Calculated properties

crystal & space group & case & theory & remark & result & measured \\
\hline
TaW3Ag & Cm & - & EAM (force field) & - & bulk modulus B 225 GPa & - \\
ordered GaSe$_{0.75}$S$_{0.25}$ & Cm, #8 & - & LDA & - & atomic volume 22.8 A^3/atom & - \\
SnCdI$_3$Br & Cm, #8 & - & LDA & doubtful: it includes the strain energy of another functional's geometry & E$_{form}$ -0.89 eV/atom & - \\
Ga4TeSeS2 & - & sheet & vdW-DF-C09 & doubtful & VBM depth below vacuum 5.52 eV & - \\
CSi$_7$ & Pmm2, #25 & In dopant on a C site (In$_{C}$), 1 in 4 & PBE & doubtful: it includes the strain energy of another functional's geometry & ΔE$_{sub}$ 0.21 eV & - \\
2H-WTe2 & P63/mmc & sheet, 4 layers & rVV10 & doubtful & m$_e$* 0.47 mₑ & - \\
chalcopyrite SnMgAs$_2$ (110) surface & - & 8.7 Å film & PET-OMat-S (machine-learned potential) & - & surface energy 0.53 J/m^2 & - \\
Al$_2$LaCeSi$_2$ & Imm2, #44 & - & PET-OMat-S (machine-learned potential) & - & lowest ω$_{opt}$(Γ) (< 0 if imaginary) 103.6 cm⁻¹ & - \\
GaAl$_2$P$_2$As & Imm2, #44 & - & HSE06@PBE & - & computed VBM–CBM gap 2.11 eV & - \\
wurtzite CdTe & P6$_3$mc, #186 & - & PET-OMat-S (machine-learned potential) & - & atomic volume 36.4 A^3/atom & CdTe (F-43m): volume 34.01 Å³/atom (diffraction) \\
BiSbSe2Te & R3m & - & PET-OMat-S+D3(BJ) (machine-learned potential) & - & VRH shear modulus G 16.69 GPa; Young's modulus (Voigt–Reuss–Hill average) 42.47 GPa; C11 65.17 GPa; C12 20.30 GPa; C13 22.60 GPa; C33 32.85 GPa & - \\
CoAg & P-6m2 & (11-20) surface, 8.0 Å film & LDA & - & workfunction 4.31 eV & - \\
Ge$_5$Sn (11$\bar{2}$0) surface & P3m1, #156 & 8.2 Å film, hydrogen-capped & MACE-MPA-0 (machine-learned potential) & - & surface energy referenced to the bulk and molecular H$_2$ 0.314 J/m^2 & - \\
NbWSe2Te2 & P-6m2 & - & PBE+D3(BJ) & - & lattice parameter a 3.395 Å; unit-cell parameter c 13.54 Å & - \\
MoW$_2$S$_5$Se & Cm, #8 & two-dimensional crystal, 2 layers & GLLB-SC & - & hole conductivity effective mass (directional harmonic mean) 1.063 mₑ & - \\
Cd3Zn3S4Se2 & P3m1 & neutral Zn vacancy (next to 1 S and 3 Se), 36-atom cell, from the pure elements & LDA & doubtful: it includes the strain energy of another functional's geometry & formation enthalpy 3.63 eV & - \\
NiSi & - & slab model of the (001) surface, about 8 Å thick & r2SCAN & - & near-Fermi-level density of states (DOS, window half-width ≈ 0.2 eV) 0.505 states/eV per atom & - \\
Ag$_2$GeS$_3$ & Cmc2$_1$, #36 & - & PBEsol & - & E$_{form}$ -0.24 eV/atom & formation enthalpy -198 kJ/mol (298 K, EMF) \\
ordered SnTe$_{0.25}$S$_{0.75}$ & Pm$\bar{3}$m, #221 & - & PBE & doubtful: it includes the strain energy of another functional's geometry & E$_{form}$ -0.30 eV/atom & - \\
In$_5$P$_2$AsSb$_2$ & Cm, #8 & - & PET-OMat-S (machine-learned potential) & - & E$_{form}$ -0.16 eV/atom & - \\
GeSiCSn & P3m1, #156 & neutral Sn-on-Ge antisite (Sn$_{Ge}$), 36-atom cell & LDA & - & near-Fermi-level density of states (DOS, window half-width ≈ 0.4 eV) 0.081 states/eV per atom & - \\
MnPS$_3$ & C2/m, #12 & two-dimensional crystal, 1 layer & SevenNet-0 (machine-learned potential) & not the ground state; doubtful: it includes the strain energy of another functional's geometry & E$_{form}$ -0.41 eV/atom & - \\
1T-TiSe2 & P-3m1 & sheet, 3 layers & LDA & - & workfunction 5.63 eV & - \\
Al$_2$InN$_3$ & Cm, #8 & - & r2SCAN & - & lattice parameter a 12.00 Å; cell length b 9.698 Å; unit-cell parameter c 7.715 Å & - \\
beta-HgS (110) surface & - & 8.3 Å film & PW91 & - & CBM depth below vacuum 4.63 eV & - \\
Zr$_2$CN & P4/mmm, #123 & - & PBE & - & E$_{form}$ -1.39 eV/atom & - \\
chalcopyrite GaAgSe$_2$ & - & - & PBE & - & computed widest gap in the density of states around E$_F$ 0.212 eV; computed HOMO-LUMO energy gap ΔE$_{HL}$ 0.212 eV & band gap 1.8 eV (chalcopyrite, 298 K, direct) \\
Pb$_3$SnSe$_2$Te$_2$ (100) surface & C2/m, #12 & 14.4 Å film & vdW-DF-C09 & doubtful: it includes the strain energy of another functional's geometry & surface energy 0.57 J/m^2 & - \\
Pb$_3$S$_2$Se (110) surface & I4/mmm, #139 & 11.9 Å film & LAK & doubtful: it includes the strain energy of another functional's geometry & surface energy 0.15 J/m^2 & - \\
ordered Hf$_{0.75}$Zr$_{0.25}$O$_2$ & P$\bar{4}$2m, #111 & neutral Hf-site vacancy (V$_{Hf}$) (site 2 of 2), 24-atom cell & r2SCAN & - & avg. 1NN radial relaxation around the defect (+ outward, − inward) 0.042 Å; maximum atomic displacement in the host lattice 0.268 Å & - \\
Al$_5$NiCo (010) surface & Cm, #8 & 4.2 Å film & r2SCAN & - & near-Fermi-level density of states (DOS, window half-width ≈ 0.2 eV) 0.679 states/eV per atom & - \\
ZnCl$_2$ & R$\bar{3}$m, #166 & - & PBE+D3(BJ) & - & atomic volume 21.2 A^3/atom & ZnCl2 (P21/c): volume 25.33 Å³/atom (diffraction) \\